Simulation summary

Q: What does DFT (PBE) give for Ba<sub>7</sub>Cr<sub>2</sub>Al<sub>2</sub>Ge<sub>9</sub> (Fmm2, No. 42)?
A: The atomic volume is 29.5 Å³/atom.

Q: What does GFN1-xTB (tight binding) give for PbRu<sub>3</sub>O<sub>8</sub> (Cmmm, No. 65) (ε<sub>biax</sub> = -1% in the (001) plane)?
A: The atomic volume is 11.4 Å³/atom.

Task: estimate the r2SCAN meta-GGA result for TiNb<sub>4</sub>CN<sub>4</sub> (C2/m, No. 12) ([100] axis strained uniaxially by +2%).
Answer: atomic volume 10.7 Å³/atom

Q: What does DFT (PBEsol) give for NaPbI<sub>3</sub> (Pm-3m, No. 221)?
A: The atomic volume is 47.7 Å³/atom.

Task: estimate the DFT (PBE) result for layered LiCoO2.
Answer: atomic volume 8.3 Å³/atom
Experiment gives it a volume of 8.06 Å³/atom (diffraction).

Task: estimate the DFT (PBEsol) result for Zr<sub>3</sub>Co<sub>3</sub>Ge<sub>2</sub>Si (P-6, No. 174).
Answer: atomic volume 14.8 Å³/atom

Q: What does DFT (PBEsol) give for Y<sub>3</sub>Sc<sub>2</sub>InN<sub>6</sub> (P2/m, No. 10)?
A: The atomic volume is 13.0 Å³/atom.

Q: What does DFT (PBEsol) give for Nb<sub>2</sub>CN (R-3m, No. 166)?
A: The atomic volume is 10.8 Å³/atom.

Task: estimate the DFT-LDA result for Cd<sub>4</sub>Se<sub>3</sub>Te (P3m1, No. 156).
Answer: atomic volume 29.0 Å³/atom

Task: estimate the RPBE result for Sr<sub>2</sub>PbO<sub>4</sub> (Pbam, No. 55).
Answer: atomic volume 17.0 Å³/atom
In experiments on Sr2PbO4 (Pbam), the volume is 15.47 Å³/atom (diffraction).

Q: What does PBE+D3 give for Zn<sub>2</sub>PCl (P3m1, No. 156) (ε<sub>biax</sub> = +1% in the (0001) plane)?
A: The atomic volume is 22.6 Å³/atom.

Q: What does DFT (PBEsol) give for Al<sub>2</sub>TaSbO<sub>8</sub> (P2, No. 3)?
A: The atomic volume is 10.0 Å³/atom.